Simulation summary

Calculations on a nanosheet of Hf₆S₁₀TeSe (+2% biaxial strain in its plane) with HSE06 yield a calculated Eg of 1.65 eV.
With LDA (VWN), we obtain for ordered PbS₀.₅Se₀.₅ in R3̄m a calculated Eg of 0.27 eV. As measured, PbS0.5Se0.5 (alloy, Fm-3m) has a band gap of 0.33 eV (300 K).
With PBE, we obtain for Si₅NbC₃N₃ in P3m1 a calculated Eg of 0.00 eV.
With WC, we obtain for HfTaMoC₃ in P3̄m1 (-0.75% uniaxial strain along [11-20]) a calculated Eg of 0.00 eV.
Calculations on Cr3Si-type V₃As (+0.5% biaxial strain in the (110) plane) with B3LYP yield a calculated Eg of 0.00 eV. Experiment gives unstrained V3As (A15, Pm-3n) a band gap of 0 eV (a metal, no gap).
Calculations on Ti₃MoN₂ in Imm2 (-1.5% uniaxial strain along [001]) with r2SCAN yield a calculated Eg of 0.00 eV.
With PBE, we obtain for Nb₂CN in P4/nmm (-2.4% uniaxial strain along [001]) a calculated Eg of 0.00 eV.
Calculations on HfAsI in P3m1 (+2% biaxial strain in the (0001) plane, other dimensions held) with LDA yield a calculated Eg of 1.25 eV.
Calculations on SnTiS₂Se₂ in P3m1 with LDA (VWN) yield a calculated Eg of 0.00 eV.
With GFN1-xTB (tight binding), we obtain for ordered WS₀.₂₅Se₁.₇₅ in P3m1 (-3% uniaxial strain along [11-20]) a calculated Eg of 1.02 eV.
With PBEsol, we obtain for TiSiO₄ in I4₁md (on the lattice of GeSiO4) a calculated Eg of 1.56 eV.
With HSE06@PBE, we obtain for InGa₅N₆ in R3 (+0.8% biaxial strain in the (11-20) plane) a calculated Eg of 2.20 eV.